DFT-HSE06 run on ZrGe2S2Se4 (space group C2, monoclinic) (remark: doubtful: the result may owe much to the strain of another method's geometry) finished: computed E_gap = 0.00 eV
DFT-r2SCAN run on Sr3AsIBr2 (space group P4/mmm) (remark: without LO-TO splitting) finished: highest phonon wavenumber at q = 0 (without LO–TO splitting) = 157 cm^-1
DFT-PBEsol run on barium strontium tungsten oxide (BaSrW2O8) (space group I-4, tetragonal) finished: ΔHf = -2.70 eV atom⁻¹
DFT-HSE06 run on Cd3GeI8 (space group R-3m), +0.5% biaxial strain in the (0001) plane finished: computed E_gap = 2.49 eV
HSEsol run on magnesium mercury zinc telluride (MgHgZn3Te5) (space group R3m, rhombohedral) finished: computed lowest direct bandgap = 1.206 eV
DFT-r2SCAN run on barium zirconium lead oxide (Ba2ZrPbO6) (space group Fm-3m, cubic) finished: volume = 15.3 Å3/atom
PET-OMat-S (machine-learned potential) run on Ti-Hf compound Ti3Hf (space group Amm2, orthorhombic) finished: volume = 18.7 Å3/atom
DFT-r2SCAN run on palladium silicide (Pd3Si2) (space group R-3m, rhombohedral), +1.2% biaxial strain in the (0001) plane finished: strain along the (0001) plane normal = -0.910 %
SOGGA run on potassium lutetium sulfide (KLuS2) (space group R-3m, rhombohedral), on the lattice of KInS2 (remark: without LO-TO splitting) finished: highest phonon wavenumber at q = 0 (without LO–TO splitting) = 288 cm^-1; vs experiment: unstrained KLuS2 (R-3m): highest zone-centre phonon = 287 cm⁻¹ (single crystal, 300 K, Raman)
DSH run on Mg5SSe4 (space group Immm, orthorhombic) finished: computed lowest direct bandgap = 3.072 eV
DFT-r2SCAN run on sodium barium zirconium oxide (NaBaZr2O6) (space group P4/mmm, tetragonal), on the lattice of NaBaNb2O6 finished: mean nearest-neighbour distance = 2.179 angstrom, mean distance between the zirconium site and the 6 closest atoms = 2.015 angstrom
PET-OMat-S+D3(BJ) (machine-learned potential) run on YAgSe2 (space group P2/m) finished: modulus of rigidity (Hill average) = 15.08 GPa, E_Hill = 41.20 GPa, ν (Hill average) = 0.366, aggregate compressional wave velocity VP = 3.505 km s⁻¹, shear sound speed (polycrystalline) = 1.610 km s⁻¹, Debye temperature from elastic constants = 183.9 K
r2SCAN+D3(BJ) run on calcium chloride (CaCl2) (space group R-3m, rhombohedral) (remark: doubtful: two programs disagree under rev-vdW-DF2) finished: lattice parameter c = 16.71 angstrom
DFT-r2SCAN run on TiMoCN (space group P-6, hexagonal), on the lattice of ZrMoCN finished: mean nearest-neighbour distance = 2.095 angstrom, mean first-shell distance at the Ti site = 2.221 angstrom
DFT-PBEsol run on Li2ZnSc2Se4S (space group Cm, monoclinic) finished: volume = 24.3 Å3/atom
DFT (LDA) run on indium lead iodide (In2PbI6) (space group R3, rhombohedral) (remark: doubtful: it includes the strain energy of another functional's geometry) finished: ΔHf = -0.81 eV atom⁻¹
DFT-r2SCAN run on rubidium sodium phosphide (RbNa2P) (space group Pmmn, orthorhombic) finished: lowest zone-center optical phonon frequency (negative if imaginary) = 51.51 cm^-1
DFT-HSE06 run on lithium sodium indium chloride (Li2NaInCl6) (space group R3, rhombohedral), -1.6% biaxial strain in the (10-10) plane finished: computed lowest direct bandgap = 5.165 eV, ΔE vs. the undeformed cell = 1.633 meV per atom, average in-plane stress (tensile positive) = -0.744 GPa
DFT-HSE06 run on tantalum oxide (Ta2O5) (space group Pmmn, orthorhombic), +1.5% uniaxial strain along [010] finished: computed E_gap = 3.80 eV; vs experiment: unstrained Ta2O5 (Amm2): band gap = 4.0 eV (powder, diffuse reflectance)
rev-vdW-DF2 run on CsCl-type RhAl, -3% biaxial strain in the (110) plane, other dimensions held (remark: without LO-TO splitting) finished: highest phonon wavenumber at q = 0 (without LO–TO splitting) = 337 cm^-1
r2SCAN+rVV10 run on Pt-Au compound Pt2Au3 (space group R-3m, rhombohedral), -1% biaxial strain in the (0001) plane finished: density of electronic states g(E) within roughly 0.2 eV on either side of the Fermi level = 0.421 states/eV per atom
optPBE-vdW run on PoCl (space group C2/m) finished: ΔHf = -0.55 eV atom⁻¹
vdW-DF2 run on NaLi2VS2Se2 (space group Cmm2) (remark: doubtful) finished: mh* (harmonic average over directions) = 2.557 mₑ
optB88-vdW run on PdF4 (space group Fdd2), +2.4% biaxial strain in the (001) plane, other dimensions held finished: computed E_gap = 0.79 eV
DFT-HSE06 run on indium aluminum phosphide (InAlP2) (space group P-4m2, tetragonal), at 1.5 GPa finished: lowest zone-center optical phonon frequency (negative if imaginary) = 64.02 cm^-1
DFT-PBEsol run on V3CN2 (space group Immm, orthorhombic) finished: volume = 8.6 Å3/atom
DFT-PBEsol run on face-centered cubic Au, +1.5% biaxial strain in the (111) plane finished: volume = 17.2 Å3/atom; vs experiment: unstrained Au (Fm-3m): volume = 16.88 Å³/atom (293 K, diffraction)
DFT-r2SCAN run on barium cobalt boride (BaCo2B2) (space group I4/mmm, tetragonal) finished: phonon-limited in-plane resistivity ρab at 300 K = 20.21 μΩ-cm, phonon-limited electrical resistivity ρc at 300 K = 37.86 μΩ-cm, λep = 0.229, 300 K electron mean free path = 9.999 nm
DFT-PBEsol run on barium ruthenium phosphide (BaRuP) (space group P4/nmm, tetragonal), on the lattice of SrRuP finished: resistivity ρ at 300 K = 57.6 μΩ-cm
r2SCAN-L run on Ti-Mo compound TiMo3 (space group Fm-3m, cubic) finished: density of electronic states g(E) within roughly 0.2 eV on either side of the Fermi level = 0.829 states/eV per atom, ⟨vF⟩ = 5.385 10⁵ m/s
HSE06+D3(BJ) run on As (space group R-3m) finished: computed E_gap = 1.01 eV; vs experiment: As (amorphous): band gap = 1.18 eV (300 K)
rVV10 run on NBrCl (space group P-1, triclinic), +1.6% biaxial strain in the (100) plane (remark: without LO-TO splitting) finished: highest phonon wavenumber at q = 0 (without LO–TO splitting) = 2303 cm^-1